First-principles data

| crystal | symmetry | case | theory | lattice parameter a [Å] | lattice constant c [Å] | ρ$_{calc}$ [g/cm³] | mean NN distance [Å] | shortest Ag–neighbor distance in the first coordination shell [Å] | maximum distance from Ag to its first-shell neighbors [Å] | experiment |
|---|---|---|---|---|---|---|---|---|---|---|
| tetragonal Ag$_2$SrSi$_2$ | I4/mmm | (001) in-plane biaxial strain of +1% | r2SCAN | 4.434 | 10.39 | 5.846 | 2.655 | 2.641 | 2.641 | unstrained Ag2SrSi2 (I4/mmm): a = 4.383, c = 10.464 Å (X-ray powder diffraction); unstrained Ag2SrSi2 (ThCr2Si2 type, I4/mmm): density 5.94 g/cm³ (X-ray density, X-ray diffraction) |